Simulation summary

- La2NTeF [C2/m, #12]: GGA-PBEsol energy of formation -2.34 eV per atom
- AgZn2GaO4 [Fmm2, #42]: HSE calculated band gap 1.62 eV
- Sn4Ge2Se3Te3 [P2/m, #10], pressurized to 2 GPa: DFT-LDA volume 25.5 Å³ per atom
- InAlO3 [R3c, #161]: GGA-PBEsol volume 10.2 Å³ per atom
- Si2H2Cl4 [P21/c], at 6 GPa: r2SCAN+rVV10 (remark: without LO-TO splitting) top optical phonon 2374 cm⁻¹
- AuAg4 [Immm, #71]: SevenNet-l3i5 (machine-learned potential) bulk modulus 103 GPa
- Ca2OsBiO6 [R-3, #148]: MACE-MPA-0 (machine-learned potential) volume 14.0 Å³ per atom
- Hf3RuRh2 [P4/mmm, #123], pressurized to 16 GPa: PET-OMat-S (machine-learned potential) volume 16.0 Å³ per atom
- Hf4IrZn3 [Pmmm]: r²SCAN (remark: without LO-TO splitting) top optical phonon 210 cm⁻¹
- U2Fe3Sn [P6_3/mmc, #194]: r²SCAN (remark: doubtful) net moment 0.31 μB per atom
- Ni2AuAl5 [P2, #3]: EAM (force field) lowest optical phonon at the zone centre (negative if imaginary) 81.17 cm⁻¹
- Ba2Au3In4Ga [P-4m2, #115]: optB86b-vdW (remark: doubtful: it includes the strain energy of another functional's geometry) energy of formation -0.54 eV per atom
- SrLaGa8 [C2/m]: GGA-PBEsol mean distance from the La site to its 16 nearest neighbours 3.376 Å
- Yb2Eu2Bi2O [I4/mmm], +4.5% biaxial strain in the (001) plane: GGA-PBEsol lattice constant a 4.871 Å, lattice constant c 16.18 Å, density 9.377 g/cm³, mean distance to the nearest neighbour 2.717 Å, shortest distance from Bi to its first shell of neighbours 3.282 Å, longest distance from Bi to its first shell of neighbours 3.465 Å
- La3NbO7 [Cmcm, #63]: MACE-MPA-0 (machine-learned potential) volume 15.2 Å³ per atom [measured: volume 15.01 Å³/atom (diffraction)]
- U2Ni3Al [P63/mmc], +2.4% uniaxial strain along [11-20]: r²SCAN (remark: doubtful) energy relative to the unstrained cell 3.793 meV/atom, uniaxial stress, positive in tension 3.269 GPa
- C10H6Te2 [P-1, #2], -1.2% (001) biaxial strain: rVV10 calculated band gap 1.72 eV
- ScSbSe3, 2D form, -0.8% in-plane biaxial strain: DFT-LDA (remark: doubtful) ionization potential 6.44 eV
- ordered Pb2CdTe2.5Se0.5 [C2/m, #12], -3% (001) biaxial strain: HSE volume 30.7 Å³ per atom
- Ca5PdCu4 [P4/mmm, #123]: GGA-PBEsol volume 21.3 Å³ per atom
- ordered PbS0.5Se0.5, 2D form: HSEsol calculated smallest direct gap 1.825 eV
- MgWMn2B4 [Pmmm, #47], constrained to the MgCrMn2B4 lattice: r²SCAN density of states within about 0.2 eV of the Fermi level 0.387 states/eV per atom, shear modulus (Hill average) 178.6 GPa, Young's modulus (Hill average) 439.3 GPa, Poisson's ratio (Hill average) 0.230, longitudinal speed of sound in a polycrystal 7.798 km/s, transverse speed of sound in a polycrystal 4.617 km/s
- Pb3ZnSe3Te [Pm, #6]: r²SCAN energy of formation -0.52 eV per atom
- PtZr3S6Se2 [R-3m, #166], uniaxially strained by +1.6% along [0001], zero transverse strain: HSE mean distance to the nearest neighbour 2.505 Å, shortest distance from Se to its first shell of neighbours 2.683 Å, longest distance from Se to its first shell of neighbours 2.683 Å